{"formula": "hexagonal rhenium diboride", "experiment": "bulk modulus = 334 GPa", "xc": "PBE0", "bulk modulus [GPa]": 372}
{"formula": "delafossite LaCuO2", "sg": "R-3m", "xc": "r2SCAN+rVV10", "remark": "the highest of several in any direction", "zone-center LO phonon frequency [cm-1]": 707}
{"formula": "Co2TiGa", "sg": "Fm-3m", "experiment": "volume = 12.50 Å³/atom (diffraction)", "xc": "PBE+D3", "V/N [A^3/atom]": 12.0}
{"formula": "cobalt triantimonide", "sg": "No. 204", "experiment": "shear modulus = 60 GPa (skutterudite, 298 K, 99% dense), Young's modulus = 148 GPa (ultrasound and nanoindentation), Poisson's ratio = 0.23 (skutterudite, 298 K, 99% dense)", "xc": "rVV10", "isotropic modulus of rigidity [GPa]": 53.1, "tensile modulus (isotropic) [GPa]": 130, "Poisson's ratio (polycrystalline average)": 0.224, "elastic constant C11 [GPa]": 167, "elastic constant C12 [GPa]": 34.1, "elastic constant C13 [GPa]": 34.1}
{"formula": "potassium hexafluoroyttrate", "sg": "No. 14", "xc": "r2SCAN+D3", "remark": "without LO-TO splitting", "highest Γ-point phonon frequency [cm-1]": 469}
{"formula": "trippkeite (copper(II) metaarsenite)", "xc": "r2SCAN meta-GGA", "remark": "the highest of several in any direction; with HSE06's ε∞", "zone-center LO phonon frequency [cm-1]": 777}
{"formula": "MnSiO3", "sg": "P21/c", "experiment": "bulk modulus = 102 GPa (clinopyroxene P21/c)", "xc": "r2SCAN+D3", "remark": "D3 may have made this false", "bulk modulus [GPa]": 88}
{"formula": "half-Heusler ZrNiSn", "sg": "F-43m", "experiment": "shear modulus = 85 GPa (half-Heusler, isotropic polycrystal, printed as c44, RUS), Young's modulus = 187.7 GPa (half-Heusler, polycrystal, RUS), Poisson's ratio = 0.262 (half-Heusler, polycrystal, PECS sintered)", "xc": "rev-vdW-DF2", "isotropic modulus of rigidity [GPa]": 74.9, "tensile modulus (isotropic) [GPa]": 188, "Poisson's ratio (polycrystalline average)": 0.255, "elastic constant C11 [GPa]": 243, "elastic constant C12 [GPa]": 70.0, "elastic constant C13 [GPa]": 70.0}
{"formula": "Ag2VI3O11", "sg": "No. 61", "xc": "r2SCAN0", "formation energy per atom [eV per atom]": -0.68}
{"formula": "orthorhombic perovskite lanthanum gallate", "experiment": "static permittivity = 26 (orthorhombic perovskite)", "xc": "PBE+D3", "static dielectric constant": 27.5}
{"formula": "empressite (AgTe)", "xc": "r2SCAN meta-GGA", "formation energy per atom [eV per atom]": -0.07}
{"formula": "lithium hydride", "sg": "No. 225", "case": "structure relaxed at the r²SCAN level", "experiment": "refractive index = 1.9847 (at 589.2 nm, 298 K, prism refraction)", "xc": "r2SCAN with independent particles and HSE06's gap, at 589 nm", "refr. index": 2.00, "Δn": 0.000}
{"formula": "HgCdSBr", "sg": "No. 65", "xc": "vdW-DF3-opt2", "unit-cell parameter a [Å]": 9.505, "unit-cell parameter b [Å]": 16.608, "lattice constant c [Å]": 5.490}
{"formula": "strontium aluminate", "sg": "No. 4", "experiment": "volume = 13.71 Å³/atom (diffraction)", "xc": "revPBE+D3", "V/N [A^3/atom]": 13.8}
{"formula": "cubic hafnium(IV) nitride", "xc": "r2SCAN0", "elastic constant C33 [GPa]": 426, "elastic constant C44 [GPa]": 114, "elastic constant C66 [GPa]": 114}
{"formula": "geikielite (MgTiO3)", "sg": "R-3", "experiment": "highest zone-centre phonon = 714 cm⁻¹ (powder, 293 K, Raman spectroscopy)", "xc": "PBE+D3", "remark": "without LO-TO splitting", "highest Γ-point phonon frequency [cm-1]": 705}
{"formula": "marcasite-type ruthenium diantimonide", "experiment": "a = 5.951, b = 6.674, c = 3.179 Å (diffraction, on the paper's own axes)", "xc": "HSE06 hybrid DFT", "unit-cell parameter a [Å]": 5.938, "lattice constant c [Å]": 3.180}
{"formula": "La3CuO2S3", "sg": "No. 62", "experiment": "volume = 19.20 Å³/atom (diffraction)", "xc": "optB86b-vdW", "V/N [A^3/atom]": 18.9}
{"formula": "marshite (copper iodide)", "experiment": "band gap = 3.1 eV (approximate value)", "xc": "RPBE", "computed lowest direct bandgap [eV]": 1.11}
{"formula": "h-yttrium indium oxide", "xc": "RPBE", "high-frequency relative permittivity": 4.44}
{"formula": "potassium tetraborate", "sg": "No. 2", "experiment": "K2B4O7 (phase not stated): formation enthalpy = -796.9 kcal/mol (polycrystal, 298 K, solution calorimetry)", "xc": "PBE0", "formation energy per atom [eV per atom]": -2.49}
{"formula": "Ruddlesden-Popper strontium orthotitanate", "experiment": "a = 3.886, c = 12.592 Å (tetragonal layered perovskite, reference powder diffraction card, X-ray diffraction)", "xc": "DFT (PBEsol)", "lattice constant c [Å]": 12.496}
{"formula": "YbTe", "sg": "Fm-3m", "experiment": "bulk modulus = 46 GPa (powder, high-pressure X-ray diffraction)", "xc": "PET-OMat, Reuss's bound at 300 K, on a structure that the potential relaxed and DFT didn't", "bulk modulus [GPa]": 61}
{"formula": "Rb5Li6B11O22", "sg": "C2", "experiment": "volume = 12.34 Å³/atom (153 K, diffraction)", "xc": "PBE+D3", "V/N [A^3/atom]": 12.4}
{"formula": "alpha-strontium metasilicate", "case": "structure relaxed at the r²SCAN level", "xc": "RPA", "cohesive energy (E_c) [eV per atom]": 5.99}
{"formula": "NaV2O4", "sg": "No. 15", "xc": "DFT (PBE)", "formation energy per atom [eV per atom]": -2.24}
{"formula": "orthorhombic LGSe", "xc": "HSE06 hybrid DFT", "formation energy per atom [eV per atom]": -1.04}
{"formula": "cubic perovskite TlMnCl3", "sg": "Pm-3m", "xc": "HSE06, corrected for spin-orbit coupling", "formation energy per atom [eV per atom]": -1.37}
{"formula": "Ba2ZnSi2O7", "sg": "No. 15", "xc": "RPBE", "remark": "of the electrons alone, at long wavelengths", "refr. index": 1.76, "Δn": 0.0268}
{"formula": "tetradymite-type Sb2Te2Se", "sg": "No. 166", "experiment": "volume = 30.32 Å³/atom (302 K, diffraction)", "xc": "vdW-DF-cx", "V/N [A^3/atom]": 30.1}
{"formula": "monoclinic CaSi2O5", "experiment": "volume = 10.00 Å³/atom (diffraction)", "xc": "rev-vdW-DF2", "V/N [A^3/atom]": 10.2}
{"formula": "tugarinovite (molybdenum dioxide)", "experiment": "volume = 10.83 Å³/atom (diffraction)", "xc": "optB86b-vdW", "V/N [A^3/atom]": 11.0}